Formula, Space group, System, Functional, Remark, Result, experiment
TlSbS3, Pnma, -, MACE-MPA-0 (machine-learned potential), -, bulk modulus 18 GPa, -
PbCaTi2O6, R3m, "(0001) biaxial strain, ε = -3%", DFT-PBEsol, -, cell volume per atom 11.5 Å3/atom, -
γ-copper(I) bromide, F-43m, -, DFT-PBE, -, mass per unit volume 5.082 g/cm³; ⟨d_NN⟩ 2.478 angstrom; unit cell dimension a 5.724 angstrom; ⟨d⟩ from the Br site to its 4 NNs 2.478 angstrom, "density = 5.169 g/cm³ (zincblende, single crystal, 300 K, X-ray density), a = 5.69 Å (γ, cubic)"
CsCl (cesium chloride), Pm-3m, "(110) biaxial strain, ε = -4.5%", DFT-PBE, without LO-TO splitting, highest-frequency Γ mode without LO–TO splitting 115 cm-1, "CsCl (Pm-3m): highest zone-centre phonon = 101 cm⁻¹ (film, far-infrared transmission)"
CoPt2NiAl4, I4mm, "(001) biaxial strain, ε = -1%", DFT-PBEsol, -, unit cell dimension a 3.991 angstrom; c 13.05 angstrom; mass per unit volume 9.836 g/cm³; ⟨d_NN⟩ 2.511 angstrom; shortest Al–X distance (X in the first shell) 2.485 angstrom; maximum first-shell bond length around aluminum 3.291 angstrom, -
Hf2ZrNbN4, Cmmm, -3% uniaxial strain along [001], DFT-PBEsol, -, density of states within about 0.2 eV of the Fermi energy 0.343 states/eV per atom; elastic strain energy 12.09 meV atom⁻¹; axial stress under uniaxial loading (tensile positive) -11.65 GPa, -
rock-salt lithium bromide, -, at p = 0.5 GPa, PBE+D3(BJ), doubtful, orientationally averaged effective hole mass (harmonic average) 0.990 mₑ, -
ordered Sn0.5Ge0.5O2, F-43m, -, MACE-MPA-0 (machine-learned potential), -, cell volume per atom 25.5 Å3/atom, -
Zn2CdWO6, Imm2, -, DFT-PBEsol, -, calculated E_gap 1.36 eV, -
CoNiCu, P3m1, "(10-10) biaxial strain, ε = +1.5%", DFT-PBE, -, density of states within about 0.2 eV of the Fermi energy 1.023 states/eV per atom; mean Fermi speed 3.123 10⁵ m/s; spin polarization ratio near the Fermi energy -66.22 %; largest single-site spin moment (m_max) 1.618 μ_B, -
NiBi2SnO6, Cm, -, MACE-MPA-0 (machine-learned potential), not the ground state, cell volume per atom 14.2 Å3/atom, -
Bi2Te2Se, -, sheet, DFT-PBE, -, ⟨d_NN⟩ 3.045 angstrom; thickness d from the bottommost to the topmost atom 7.442 angstrom; unit cell dimension a 4.348 angstrom; ⟨d⟩ from the Se site to its 3 NNs 2.906 angstrom, -
ordered AlP0.5As0.5, R3m, -, MS2, -, orientationally averaged effective hole mass (harmonic average) 0.325 mₑ, -
ordered Mg0.5Hg0.5Se, R3m, -, RPBE, -, cell volume per atom 30.6 Å3/atom, -
dhcp aluminum, -, -, DFT-PBE, -, lowest zone-centre optic mode frequency (negative when imaginary) 80.65 cm-1, -
SnO (tin monoxide), -, sheet, DFT-PBE, -, lowest zone-centre optic mode frequency (negative when imaginary) 103.5 cm-1, -